Compound	Symmetry	System	Functional	Remark	Cell volume per atom [A^3/atom]	experiment
GaInO3	R-3c	-	GGA-PBE	-	11.2	GaInO3 (P63/mmc): volume 11.42 Å³/atom (diffraction)
MgNaAs	P4/nmm	-	SevenNet-0+D3(BJ) (machine-learned potential)	-	21.9	volume 23.18 Å³/atom (diffraction)
Ti3HfO8	P2	-	GGA-PBEsol	-	10.6	-
ZnCdSSe	P3m1	-	GGA-PBE	-	24.7	-
MoTiZrSi6	P2	-	GGA-PBEsol	-	14.4	-
GeSi3O8	C2	+3% (001) biaxial strain	PET-MAD-S 1.6 (machine-learned potential)	-	15.3	-
CoGe2	Cmce	-0.5% (001) biaxial strain	GGA-PBEsol	-	13.9	-
La4InSnSi4	P4/m	-	SevenNet-0 (machine-learned potential)	-	25.5	-
Pb8S2Se3Te3	Pmm2	uniaxially strained by -1% along [001]	GFN1-xTB (tight binding)	-	27.8	-
MnCdCaO4	I4mm	-	SevenNet-l3i5 (machine-learned potential)	-	12.0	-
ZrHfSi2O8	C222	uniaxially strained by +1% along [100]	GGA-PBE	-	11.7	-
Y3Ti3Al2C2	P4mm	+4.5% biaxial strain in the (100) plane	GGA-PBE	-	20.0	-
NiCoSi4	C2/m	-	SevenNet-l3i5 (machine-learned potential)	-	13.0	-
Sn3GeS4Se4	P-3m1	-	rev-vdW-DF2	-	23.7	-
Al3Fe14Gd2	R-3m	-	PBE+U	-	13.9	-
Al3As2Sb	I-4m2	-1% (001) biaxial strain	PET-OMAD-S (machine-learned potential)	-	24.6	-
tetragonal ZrSrO3	-	-	MACE-MPA-0 (machine-learned potential)	-	14.4	ZrSrO3 (Pnma): volume 13.79 Å³/atom (diffraction)
Al2LaN3	P-3m1	-	GGA-PBE	-	11.6	-
FeRuBi2O6	C2/m	under an applied pressure of 4.5 GPa	GGA-PBEsol	doubtful	11.6	-
Ti2SrBaO6	Fm-3m	-	WC	-	12.3	-
InSc5N6	P2/m	uniaxially strained by +2% along [010]	PET-OMAD-S (machine-learned potential)	-	11.5	-
CuBrCl	Imm2	-	DFT-LDA	doubtful	22.9	-
kesterite SnZnCu2Se4	-	-	PBEsol+U	-	22.5	SnZnCu2Se4 (I-42m): volume 22.93 Å³/atom (diffraction)
Nb2ScYO8	P2	+0.75% (001) biaxial strain	GGA-PBEsol	-	11.7	-
W7Mo	P-4m2	+1.6% uniaxial strain along [001]	PET-OMAD-S (machine-learned potential)	-	16.0	-
BaCaSn2O6	Amm2	-	GGA-PBEsol	-	13.6	-
B2 CuTi	-	initial structure: P4/mmm	EAM (force field)	-	14.7	CuTi (P4/mmm): volume 14.08 Å³/atom (diffraction)
Sr2HfSnO6	P4/mmm	-	GGA-PBEsol	-	13.6	-
AgLaO2	R-3m	-	GGA-PBEsol	-	19.0	-
NiCoRuSi6	I4mm	-	GGA-PBEsol	-	13.4	-
Mg3Al2SnO8	Cm	-	r²SCAN	-	10.6	-
NiRuHf2Si2	R-3m	-	PET-OMat-S (machine-learned potential)	-	17.4	-